DFT results

Calculations on Ni2O6RhTi (space group R3, no. 146) with r2SCAN+U yield a net magnetic moment of 0.30 μB per atom.
Calculations on CaCuN (space group I4/mmm, no. 139) with HSE06 yield a calculated least direct gap of 1.57 eV.
Calculations on NiAs-type IrTe with r2SCAN+rVV10 yield a volume of 20.1 Å³ per atom. Measurements on it find a volume of 18.09 Å³/atom (diffraction).
Calculations on Au4Ho (space group I4/m, no. 87) with vdW-DF3-opt2 yield a formation energy of -0.64 eV per atom.
Calculations on CsFeO4Ti (space group R32, no. 155) with r2SCAN+U yield a net magnetic moment of 0.00 μB per atom.
With r2SCAN+rVV10, we obtain for AgZnVS4 (space group I-4) a volume of 21.4 Å³ per atom.
With r2SCAN+rVV10, we obtain for CLa3Mg (space group Pm-3m, no. 221) a volume of 29.5 Å³ per atom.
With r2SCAN+U, we obtain for Ca2F12Ni3 (space group P312, no. 149) (remark: the magnetic order is undecided) a net magnetic moment of 0.24 μB per atom.
Calculations on Fe2O3·H2O (space group P2/c, no. 13) with r2SCAN+U+rVV10 yield a net magnetic moment of 0.00 μB per atom.
With r²SCAN, we obtain for FeCoNiGe (space group Pmn21) a largest atomic moment of 3.04 μB, a magnetisation of 0.00 T, a size of the spin polarisation at Fermi level of 0.0 % and a lead of parallel spins over the best other order of -10 meV per magnetic atom.
With r2SCAN+rVV10, we obtain for AuBr4Rb (space group C2/c, no. 15) a volume of 32.6 Å³ per atom. As measured, AuBr4Rb (P21/c) has a volume of 33.87 Å³/atom (diffraction).
With r²SCAN, we obtain for Ge3IrRb (space group I4mm, no. 107) a volume of 21.2 Å³ per atom.